PET-MAD-S 1.6 (machine-learned potential) gives ordered Ge0.25Si0.75O2 (Cmmm) (under biaxial strain of -1.5% in the (001) plane) an atomic volume of 8.0 Å³ per atom.

MACE-MPA-0 (machine-learned potential) predicts that LaNaO6Zr2 (P4/mmm) has an atomic volume of 14.4 Å³ per atom.

PET-OMat-S+D3(BJ) (machine-learned potential) predicts that HfSeS (P-3m1) (-4.5% biaxial strain in the (0001) plane) has an atomic volume of 21.3 Å³ per atom.

PBEsol gives HfS8Ti2Zr (Pmm2) an atomic volume of 22.2 Å³ per atom.

r2SCAN predicts that BiMn2O6Sr (I4mm) (ε_[100] = -3.6%, uniaxial) has an atomic volume of 11.4 Å³ per atom.

PBEsol gives niobium diantimonide (C2/m) (under biaxial strain of -0.8% in the (010) plane) an atomic volume of 21.9 Å³ per atom. In experiments on unstrained NbSb2 (C2/m), the volume is 22.35 Å³/atom (diffraction).

revPBE gives rock-salt calcium monosulfide (ε_[001] = -1%, uniaxial) an atomic volume of 23.8 Å³ per atom. As measured, unstrained CaS (Fm-3m) has a volume of 23.03 Å³/atom (diffraction).

r2SCAN predicts that ordered Hf0.75Ti0.25N (Pmm2) (ε_[001] = -2.25%, uniaxial) has an atomic volume of 10.9 Å³ per atom.

r2SCAN+rVV10 predicts that 2H-molybdenum(IV) telluride (ε_[11-20] = -2%, uniaxial) has an atomic volume of 25.5 Å³ per atom. In the lab, unstrained MoTe2 (P63/mmc) shows a volume of 24.96 Å³/atom (diffraction).

PBE+D3(BJ) gives In4SSeTe2 (P3m1) an atomic volume of 31.6 Å³ per atom.

PBE+D3(BJ) predicts that Al2S2Se (P-3m1) has an atomic volume of 22.0 Å³ per atom.

PBE gives ordered Sc0.25Ga0.75N (P-6m2) (at a pressure of 3 GPa) an atomic volume of 11.7 Å³ per atom.

PBEsol gives Ca2O6PtTi (C2/m) (under biaxial strain of -0.5% in the (010) plane) an atomic volume of 11.0 Å³ per atom.

PBE predicts that Cd2Na (P63/mmc) (at a pressure of 6 GPa) has an atomic volume of 20.5 Å³ per atom.

r2SCAN predicts that InN3ScY (C2/m) has an atomic volume of 13.0 Å³ per atom.

EAM (force field) gives L12 FeNi3 (ε_[001] = +0.5%, uniaxial) an atomic volume of 10.4 Å³ per atom. Measurements on unstrained FeNi3 (Pm-3m) find a volume of 11.14 Å³/atom (diffraction).

PBEsol gives niobium monoarsenide (I41md) an atomic volume of 17.2 Å³ per atom. Measurements on it find a volume of 17.39 Å³/atom (diffraction).

PBE gives Cu2Te2Tl (I4/mmm) an atomic volume of 25.4 Å³ per atom.

r2SCAN gives NaNbS3 (R3c) an atomic volume of 21.8 Å³ per atom.

PBE gives Ag2MgSc (Fm-3m) an atomic volume of 19.3 Å³ per atom.

MACE-MPA-0 (machine-learned potential) predicts that C2Ge2PbSi3 (P3m1) has an atomic volume of 16.7 Å³ per atom.

RPBE predicts that Sc2O2Se (I4/mmm) has an atomic volume of 15.5 Å³ per atom.

r2SCAN gives PbTiO2S (P4/mmm) an atomic volume of 15.3 Å³ per atom.

AM05 gives epsilon-iron monosilicide (P213) an atomic volume of 10.6 Å³ per atom.